Calculated properties

Hf4Co3Ru [I4/mmm] by r2SCAN => atomic volume 16.2 Å3/atom
Ni₄SrB [P6/mmm] by r2SCAN => atomic volume 12.9 Å3/atom
K2Ge(IO3)6 [R-3] by r2SCAN => atomic volume 15.2 Å3/atom; vs measured: volume = 15.11 Å³/atom (diffraction)
PuTlTe₂ [R-3m] by r²SCAN+rVV10 => atomic volume 35.6 Å3/atom
Rh3SnB [P4/mbm] by r2SCAN => atomic volume 13.9 Å3/atom
PdCu2Sn4 [R-3m] by r2SCAN => atomic volume 20.4 Å3/atom
N₂H₈PtBr₆ [Fm-3m] by r²SCAN+rVV10 => atomic volume 15.9 Å3/atom
BaK₅I₆ [C2/m] by r²SCAN+rVV10 => atomic volume 42.9 Å3/atom